DFT results

With r²SCAN, we obtain for RbTe (space group P63/mmc, no. 194) a magnetization M of 0.0 μB/atom.
Calculations on Re2Cs2S5 (space group R-3c, no. 167) with r2SCAN+rVV10 yield a magnetization M of 0.0 μB/atom.
Calculations on Sr2FeMoO6 (space group Fm-3m) with r²SCAN yield a magnetization M of 0.4 μB/atom. In the lab, Sr2FeMoO6 (tetragonal double perovskite, I4/m) shows a saturation moment per atom of 0.34 μB (ceramic, SQUID magnetometry).
With r2SCAN+rVV10, we obtain for KCu2TaSe4 (space group Ama2) a magnetization M of 0.0 μB/atom.
With GGA-PBEsol, we obtain for TaLuC2 (space group R-3m, no. 166) a magnetization M of 0.0 μB/atom.
Calculations on Sm3WO6Cl3 (space group P63/m) with r2SCAN+rVV10 (remark: 4f moments left out) yield a magnetization M of 0.0 μB/atom.
With r²SCAN, we obtain for PtScSi (space group Pnma, no. 62) a magnetization M of 0.0 μB/atom.
With r²SCAN, we obtain for AlLa (space group Cmcm, no. 63) a magnetization M of 0.0 μB/atom.